Simulation summary

Ba2Mg4BiAs3 (Cm) / PBEsol / volumetric mass density: 4.764 g/cc / nearest-neighbor distance averaged over all atoms: 2.838 Å / a-axis lattice constant: 17.46 Å / cell length b: 4.561 Å / c-axis length: 7.901 Å / conventional-cell β: 116.8 degrees
boron nitride (BN) (F-43m), -1.5% uniaxial strain along [110] / PBEsol / volumetric mass density: 3.553 g/cc / nearest-neighbor distance averaged over all atoms: 1.549 Å / d_min(B–first shell): 1.549 Å / longest B bond length in the first coordination shell: 1.563 Å / ⟨ε⊥⟩: 0.165 % [experimental value: unstrained BN (cubic (β), F-43m): density 3480 kg/m³]
AlB2-type tantalum diboride / PBEsol / volumetric mass density: 12.42 g/cc / nearest-neighbor distance averaged over all atoms: 1.995 Å / a-axis lattice constant: 3.086 Å / c-axis length: 3.285 Å / ⟨dNN⟩ (Ta site, 12-fold coordination): 2.423 Å [experimental value: density 12.6 g/cm³ (298 K), a = 3.078, c = 3.265 Å (AlB2 type)]
ordered HgS0.5Te0.5 (R3m) / PBEsol / volumetric mass density: 7.775 g/cc / nearest-neighbor distance averaged over all atoms: 2.615 Å / a-axis lattice constant: 4.384 Å / c-axis length: 21.59 Å / ⟨dNN⟩ (Hg site, 4-fold coordination): 2.695 Å
ordered Na0.5Li0.5Cl (P4/mmm) / r2SCAN / volumetric mass density: 2.144 g/cc / nearest-neighbor distance averaged over all atoms: 2.692 Å / average nearest-neighbor distance around Na (CN = 6): 2.693 Å / average nearest-neighbor distance around Li (CN = 6): 2.693 Å
GaScN2 (R-3m) / PBEsol / volumetric mass density: 5.742 g/cc / nearest-neighbor distance averaged over all atoms: 2.165 Å / a-axis lattice constant: 3.094 Å / c-axis length: 29.87 Å / ⟨dNN⟩ (Sc site, 6-fold coordination): 2.206 Å
A15 V3Ir / PBEsol / volumetric mass density: 10.83 g/cc / nearest-neighbor distance averaged over all atoms: 2.434 Å / a-axis lattice constant: 4.729 Å / ⟨dNN⟩ (Ir site, 12-fold coordination): 2.644 Å [experimental value: a = 4.785 Å (Cr3Si type)]
zinc blende tin monocarbide / PBEsol / volumetric mass density: 6.811 g/cc / nearest-neighbor distance averaged over all atoms: 2.179 Å / a-axis lattice constant: 5.033 Å / ⟨dNN⟩ (Sn site, 4-fold coordination): 2.179 Å
CuAl (Pmmn) / PBEsol / volumetric mass density: 5.704 g/cc / nearest-neighbor distance averaged over all atoms: 2.498 Å / a-axis lattice constant: 2.808 Å / cell length b: 3.659 Å / c-axis length: 5.131 Å / ⟨dNN⟩ (Cu site, 12-fold coordination): 2.646 Å [experimental value: CuAl (η, C2/m): density 5.31 g/cm³]
AgCuIn2 (P-3m1) / PBEsol / volumetric mass density: 8.270 g/cc / nearest-neighbor distance averaged over all atoms: 2.662 Å / a-axis lattice constant: 4.196 Å / c-axis length: 5.280 Å / ⟨dNN⟩ (In site, 6-fold coordination): 2.763 Å
HfTa3C4 (P4/mmm) / PBEsol / volumetric mass density: 14.24 g/cc / nearest-neighbor distance averaged over all atoms: 2.225 Å / a-axis lattice constant: 3.165 Å / c-axis length: 8.956 Å / ⟨dNN⟩ (Ta site, 6-fold coordination): 2.235 Å
caesium sodium bismuth chloride (Cs2NaBiCl6) (Fm-3m) / r2SCAN / volumetric mass density: 3.689 g/cc / nearest-neighbor distance averaged over all atoms: 2.931 Å / a-axis lattice constant: 10.86 Å / ⟨dNN⟩ (Na site, 6-fold coordination): 2.727 Å [experimental value: a = 10.839 Å (cubic double perovskite, single crystal, 300 K, X-ray diffraction)]
LiPd (P-6m2) / PBEsol / volumetric mass density: 6.982 g/cc / nearest-neighbor distance averaged over all atoms: 2.607 Å / a-axis lattice constant: 2.741 Å / c-axis length: 4.143 Å / ⟨dNN⟩ (Pd site, 12-fold coordination): 2.674 Å [experimental value: a = 2.751, c = 4.227 Å (diffraction)]
SbAl (I41/amd) / PBEsol / volumetric mass density: 5.530 g/cc / nearest-neighbor distance averaged over all atoms: 2.877 Å / a-axis lattice constant: 4.068 Å / c-axis length: 10.79 Å / ⟨dNN⟩ (Sb site, 12-fold coordination): 3.212 Å [experimental value: SbAl (F-43m): density 4.26 g/cm³ (300 K)]
ZrTaC2 (P4/mmm), 1 + 1 superlattice / PBEsol / volumetric mass density: 10.49 g/cc / nearest-neighbor distance averaged over all atoms: 2.263 Å / a-axis lattice constant: 3.219 Å / c-axis length: 4.526 Å / average nearest-neighbor distance around Zr (CN = 6): 2.272 Å / average nearest-neighbor distance around Ta (CN = 6): 2.272 Å
Tl2Bi2Te3Se (Cm) / PBEsol / volumetric mass density: 8.246 g/cc / nearest-neighbor distance averaged over all atoms: 3.089 Å / a-axis lattice constant: 15.47 Å / cell length b: 4.435 Å / c-axis length: 7.667 Å / conventional-cell β: 99.39 degrees